[HSE06] NiSbSe4 [C2/m, #12]: DOS near E_F (about ±0.2 eV) = 0.424 states/eV per atom
[AM05+SOC] RuNiSi [P4/nmm, #129]: DOS near E_F (about ±0.2 eV) = 1.126 states/eV per atom, largest local magnetic moment (spin contribution) = 0.572 Bohr magnetons, maximum on-site orbital magnetic moment (absolute value) = 0.036 Bohr magnetons
[rev-vdW-DF2] IrBr2I2 [Cmmm, #65]: DOS near E_F (about ±0.2 eV) = 0.926 states/eV per atom
[TM] platinum (Pt) [R-3m, #166], +2% biaxial strain parallel to (0001): DOS near E_F (about ±0.2 eV) = 1.944 states/eV per atom, average Fermi velocity = 3.102 10⁵ m/s, average in-plane stress (tensile positive) = 6.104 GPa
[r2SCAN] zinc-blende niobium mononitride [F-43m, #216], 1.5 GPa: DOS near E_F (about ±0.2 eV) = 0.667 states/eV per atom, average Fermi velocity = 3.899 10⁵ m/s, enthalpy difference with respect to the P63/mmc structure = 253.5 meV per atom
[TM] scandium(III) selenide (Sc2Se3) [Immm, #71], keeping the Ag2Se3 lattice: DOS near E_F (about ±0.2 eV) = 0.717 states/eV per atom
[PBEsol+SOC] GeSeTe, nanosheet: DOS near E_F (about ±0.2 eV) = 0.617 states/eV per atom
[rMS-RPBEl] ordered Tl2Se2.5Te0.5 [I4/m, #87], 2 GPa: DOS near E_F (about ±0.2 eV) = 0.510 states/eV per atom
[N12] NiCuAl2 [Cmme]: DOS near E_F (about ±0.2 eV) = 0.326 states/eV per atom
[MGGAC] Ir3Zn4 [R-3m, #166]: DOS near E_F (about ±0.2 eV) = 0.514 states/eV per atom
[PBEsol] Nb5Au [C2/m]: DOS near E_F (about ±0.2 eV) = 0.937 states/eV per atom
[HSE06] Pd2Ge [P-62m], on the lattice of Ni2Ge (remark: doubtful: it relaxed to a cell whose proportions differ from the given one's by over 8%): DOS near E_F (about ±0.2 eV) = 0.136 states/eV per atom
[r2SCAN] Zr2PdSi2 [C2/m]: DOS near E_F (about ±0.2 eV) = 0.411 states/eV per atom
[LDA+SOC] URhSn [P-62m]: DOS near E_F (about ±0.2 eV) = 1.911 states/eV per atom, largest local magnetic moment (spin contribution) = 1.613 Bohr magnetons, maximum on-site orbital magnetic moment (absolute value) = 2.447 Bohr magnetons [lab value: ordered moment 2.1 μB (for U, by neutron scattering)]
[PBEsol] L12-ordered Au3Cu (remark: doubtful): DOS near E_F (about ±0.2 eV) = 0.325 states/eV per atom
[LDA] Fe3Pt4Al [Pmmm, #47]: DOS near E_F (about ±0.2 eV) = 0.687 states/eV per atom, spin polarization near E_F = -37.70 %, largest local magnetic moment (spin contribution) = 2.801 Bohr magnetons, MCA energy (positive for easy-axis anisotropy) = -0.602 meV per atom, E_MCA/V (easy axis positive) = -7.276 MJ/m³, orbital magnetic moment of the most magnetic element = 0.067 Bohr magnetons
[r2SCAN] Re5In [Cmmm]: DOS near E_F (about ±0.2 eV) = 0.938 states/eV per atom, Voigt–Reuss–Hill shear modulus = 82.20 GPa, isotropic Young's modulus in the Voigt–Reuss–Hill (VRH) scheme = 225.5 GPa, Poisson's ratio (Hill) = 0.372, longitudinal wave velocity of the polycrystalline aggregate = 4.645 km/s, S-wave velocity of the polycrystalline material = 2.099 km/s
[r2SCAN+rVV10] Mo5Ru [C2/m, #12]: DOS near E_F (about ±0.2 eV) = 0.730 states/eV per atom
[MS1] NbMoO5 [Amm2, #38], 2 GPa: DOS near E_F (about ±0.2 eV) = 0.138 states/eV per atom, spin polarization near E_F = 57.29 %, largest local magnetic moment (spin contribution) = 0.807 Bohr magnetons
[TASK] rhodium metal (Rh) [R-3m, #166], 1.5 GPa: DOS near E_F (about ±0.2 eV) = 1.439 states/eV per atom, average Fermi velocity = 4.278 10⁵ m/s
[PBEsol] RhCu3 [I4/mmm, #139], strained +2.4% in shear between [100] and [001]: DOS near E_F (about ±0.2 eV) = 0.704 states/eV per atom, average Fermi velocity = 2.187 10⁵ m/s, E_strain = 2.169 meV per atom, stress in shear = 2.365 GPa
[rev-vdW-DF2] ordered Ga2Se2Te0.5S0.5 [C2/m, #12]: DOS near E_F (about ±0.2 eV) = 0.173 states/eV per atom
[WC] TaAsTe [P4/nmm], on the lattice of TaAsSe: DOS near E_F (about ±0.2 eV) = 0.775 states/eV per atom
[r2SCAN] Mg2Fe3Al [R-3m, #166]: DOS near E_F (about ±0.2 eV) = 0.649 states/eV per atom, spin polarization near E_F = -56.08 %, largest local magnetic moment (spin contribution) = 2.676 Bohr magnetons
[PBEsol] CoFe5 [Amm2, #38] (remark: doubtful): DOS near E_F (about ±0.2 eV) = 1.166 states/eV per atom, spin polarization near E_F = 3.11 %, largest local magnetic moment (spin contribution) = 0.833 Bohr magnetons
[HSE06] Ti3V3C4 [P3m1, #156]: DOS near E_F (about ±0.2 eV) = 0.293 states/eV per atom, spin polarization near E_F = 15.31 %, largest local magnetic moment (spin contribution) = 0.949 Bohr magnetons
[r2SCAN] Fe4Pd3Ni [I4/mmm, #139], biaxially strained by +1.6% in the (001) plane, cell otherwise fixed: DOS near E_F (about ±0.2 eV) = 0.617 states/eV per atom, spin polarization near E_F = -57.12 %, largest local magnetic moment (spin contribution) = 3.143 Bohr magnetons
[r2SCAN] PrVOSe2 [C2/m], -1.5% biaxial strain in the (001) plane, other dimensions held: DOS near E_F (about ±0.2 eV) = 0.258 states/eV per atom, spin polarization near E_F = 88.95 %, largest local magnetic moment (spin contribution) = 1.895 Bohr magnetons
[GFN1-xTB (tight binding)] NbMoWSSe5 [Cm, #8], +3.6% biaxial strain parallel to (001) (remark: doubtful: the average over energy may be far from the value at the Fermi level itself, and can even change the other way): DOS near E_F (about ±0.2 eV) = 0.670 states/eV per atom
[r2SCAN] AgCuAu2Sn2 [Immm, #71], -1% uniaxial strain parallel to [100]: DOS near E_F (about ±0.2 eV) = 0.317 states/eV per atom, E_strain = 0.438 meV per atom, uniaxial normal stress (compression negative) = -0.567 GPa
[r2SCAN] Cd2SnMg2Se5 [I4mm, #107]: DOS near E_F (about ±0.2 eV) = 0.087 states/eV per atom
[OFR2] hcp Al [P63/mmc], +1.6% uniaxial strain along [0001], other dimensions held: DOS near E_F (about ±0.2 eV) = 0.418 states/eV per atom, average Fermi velocity = 14.49 10⁵ m/s